{"formula": "Al3FeLa2", "sg": "No. 166", "xc": "LDA (VWN)", "electronic density of states near the Fermi level (within about 0.2 eV) [states/eV per atom]": 0.960, "spin polarization near the Fermi level [%]": -34.63, "maximum atom-resolved spin moment [Bohr magnetons]": 2.277}
{"formula": "In4PAs2Sb", "sg": "Pmm2", "case": "-1.2% biaxial strain in the (001) plane", "xc": "GFN1-xTB (tight binding)", "total energy per atom referenced to zero strain [meV/atom]": 1.200, "average in-plane normal stress (+ tensile, − compressive) [GPa]": -0.564}
{"formula": "cubic F6K2Si", "sg": "No. 225", "case": "uniaxial strain ∥ [001]: -1.6%", "xc": "BLYP", "average volume per atom [A^3/atom]": 14.9, "expt.": "unstrained F6K2Si (Fm-3m): volume = 14.95 Å³/atom (298 K, diffraction)"}
{"formula": "ordered SnSe0.5Te0.5", "case": "ultrathin sheet, biaxial strain ε_∥ = +2%", "xc": "GLLB-SC", "remark": "doubtful", "harmonic mean of the directional hole effective masses [m₀]": 0.114}
{"formula": "FeLa2NaO6", "sg": "No. 148", "xc": "PBEsol", "lattice constant a [Å]": 5.676, "cell length c [Å]": 13.01, "crystallographic density D_x [g/cm^3]": 6.210, "mean nearest-neighbor separation [Å]": 1.987, "shortest Na nearest-neighbour distance [Å]": 2.200, "distance from sodium to the furthest atom in its first coordination sphere [Å]": 2.200}
{"formula": "ordered Si0.5Ge0.5", "sg": "No. 166", "case": "uniaxial [11-20] strain of +2%, laterally clamped", "xc": "PBE", "mean nearest-neighbor separation [Å]": 2.404, "shortest Ge nearest-neighbour distance [Å]": 2.438, "distance from germanium to the furthest atom in its first coordination sphere [Å]": 2.504}
{"formula": "ordered Sb2S1.5Se0.5Te", "case": "ultrathin sheet, +4% uniaxial strain along the shortest lattice vector", "xc": "LDA", "remark": "doubtful", "E_vac − E_CBM [eV]": 4.93}
{"formula": "AlCu2O4Sc", "sg": "No. 12", "case": "lattice fixed to that of Cu2InAlO4", "xc": "PBE", "low-frequency dielectric constant": 13.4}
{"formula": "CuNaS", "sg": "No. 129", "xc": "PBEsol", "elastic Debye temperature θ_D [K]": 350.3}
{"formula": "Mn4PbO8", "sg": "C2/m", "xc": "PBE+U", "maximum atom-resolved spin moment [Bohr magnetons]": 4.340}
{"formula": "As2MgSi", "sg": "No. 33", "xc": "HSE06@PBE", "theoretical bandgap [eV]": 2.04, "expt.": "As2MgSi (I-42d): band gap = 1.83 eV"}
{"formula": "ordered CuIn0.5Al0.5O2", "sg": "No. 12", "case": "(001) biaxial strain, ε = -1%", "xc": "PBEsol", "average volume per atom [A^3/atom]": 11.6}
{"formula": "MnCo3Cr8O16", "sg": "P-4m2", "xc": "PBE+U", "heat of formation [eV per atom]": -2.18}
{"formula": "Se5TaV", "sg": "No. 107", "xc": "PBEsol", "electronic density of states near the Fermi level (within about 0.2 eV) [states/eV per atom]": 0.663, "spin polarization near the Fermi level [%]": 3.34, "maximum atom-resolved spin moment [Bohr magnetons]": 0.126}
{"formula": "InO3Sc", "sg": "No. 156", "case": "lattice fixed to that of LaScO3", "xc": "SevenNet-0 (machine-learned potential)", "lowest ω_opt(Γ) (< 0 if imaginary) [cm-1]": 104.7}
{"formula": "Cu2WS2Se2", "sg": "P2", "case": "+1.5% uniaxial strain along [010]", "xc": "LDA", "theoretical bandgap [eV]": 0.94}
{"formula": "Co2Fe2TiY", "sg": "No. 44", "xc": "MACE-MPA-0 (machine-learned potential)", "remark": "without LO-TO splitting", "highest phonon wavenumber at q = 0 (without LO–TO splitting) [cm-1]": 277}
{"formula": "AlB2Sb3", "sg": "No. 187", "xc": "PBE+D3(BJ)", "lattice constant a [Å]": 3.698, "cell length c [Å]": 22.10, "crystallographic density D_x [g/cm^3]": 5.252, "mean nearest-neighbor separation [Å]": 2.238}
{"formula": "B2GaLaO6", "sg": "No. 146", "xc": "PBE", "m_e* [m₀]": 0.66}
{"formula": "MoS2", "case": "ultrathin sheet, biaxial strain ε_∥ = -0.8%", "xc": "HSE06", "theoretical min. direct gap [eV]": 2.435}
{"formula": "ordered MgPb2S2.5Se0.5", "sg": "No. 156", "xc": "revPBE", "remark": "doubtful: it includes the strain energy of another functional's geometry", "heat of formation [eV per atom]": -0.68}
{"formula": "cubic O2Th", "case": "(001) biaxial strain, ε = -1%", "xc": "PBEsol", "low-frequency dielectric constant": 18.9, "expt.": "unstrained O2Th (Fm-3m): static permittivity = 18.9 (low-frequency dielectric measurement)"}
{"formula": "N8Si3Zr3", "sg": "No. 146", "xc": "MACE-MPA-0 (machine-learned potential)", "remark": "without LO-TO splitting", "highest phonon wavenumber at q = 0 (without LO–TO splitting) [cm-1]": 696}
{"formula": "In2Ga4P5As", "sg": "Cm", "case": "-3.6% uniaxial strain along [100]", "xc": "PBEsol", "lattice constant a [Å]": 19.87, "b [Å]": 4.005, "cell length c [Å]": 6.567, "crystallographic density D_x [g/cm^3]": 4.691, "mean nearest-neighbor separation [Å]": 2.376, "shortest Ga nearest-neighbour distance [Å]": 2.299}